- trigonal Ga3N2P in P3m1, no. 156, +1.2% (0001) biaxial strain: LDA density of states within about 0.4 eV of the Fermi energy 0.045 states/eV per atom
- Ba2SrTi3O9 in Amm2, +1.6% biaxial strain in the (001) plane, other dimensions held: PBEsol effective mass of electrons 0.72 m₀
- trigonal Bi6Te5Se in P3m1, no. 156, -1% (0001) biaxial strain: PBE+D3(BJ) E_strain 1.364 meV per atom, average in-plane normal stress (+ tensile, − compressive) -0.670 GPa
- cubic perovskite lead metastannate: GW (G0W0@PBE) calculated bandgap 2.7 eV; vs measured: PbSnO3 (Fd-3m): band gap = 2.8 eV (powder, UV-vis diffuse reflectance)
- cubic elemental ruthenium in Fm-3m, no. 225: r2SCAN density of states within about 0.2 eV of the Fermi energy 1.037 states/eV per atom, average Fermi velocity 7.123 10⁵ m/s, isotropic shear modulus μ (Hill approximation) 205.0 GPa, Hill-averaged Young's modulus 510.2 GPa, second-order elastic constant C11 513.1 GPa, second-order elastic constant C12 242.3 GPa; vs measured: Ru (P63/mmc): shear modulus = 170 GPa (296 K), Young's modulus = 413.7 GPa (polycrystal, 293 K)
- Ga2Se2Te in R3m: optB88-vdW atomic volume 25 Å³ per atom; vs measured: Ga2Se2Te (I41md): volume = 28.26 Å³/atom (diffraction)
- NaCl-type lanthanum monosulphide: PBEsol a-axis length 5.804 Å, density ρ 5.809 g/cm^3, average nearest-neighbor distance 2.902 Å; vs measured: a = 5.852 Å (fcc), density = 5.75 g/cm³ (293 K)
- rhombohedral Cd2SbCl in R3m, no. 160: PBE+D3(BJ) atomic volume 33 Å³ per atom
- rhombohedral C3GeSi6 in R3m, no. 160: PBE density of states within about 0.2 eV of the Fermi energy 0.156 states/eV per atom
- NaLiY2S4 in P1, P1 order: PBEsol (remark: doubtful: it relaxed to a cell whose proportions differ from the given one's by over 8%) atomic volume 21 Å³ per atom
- GeSi3O8 in P321: PBEsol enthalpy of formation -2.5 eV per atom
- monoclinic SnGeSi4N8 in Pm, no. 6, +2.4% (001) biaxial strain: HSE06@PBE calculated bandgap 3.8 eV